Simulation summary

compound	space group	case	method	cell volume per atom [Å³ per atom]	measured
Sn8Pb2Se5Te5	Cm	-2.4% equibiaxial strain in (001)	LDA	28	-
ZnAg2Ge	Fm-3m	-	SevenNet-l3i5 (machine-learned potential)	18	-
BAlSbAs	Cm	-	PBEsol	20	-
AlInCu2O4	Imm2	-	PBE	12	-
Cr2WTaN2	P4mm	-	PET-OMat-S (machine-learned potential)	11	-
TiSiO4	C2	+1% equibiaxial strain in (010)	rigid-ion Morse (force field)	14	-
MoWSeTe3	P3m1	-1.5% equibiaxial strain in (0001)	rev-vdW-DF2	24	-
Nb5N6	P6_3/mcm	-	PET-OMat-S (machine-learned potential)	11	volume = 11.02 Å³/atom (diffraction)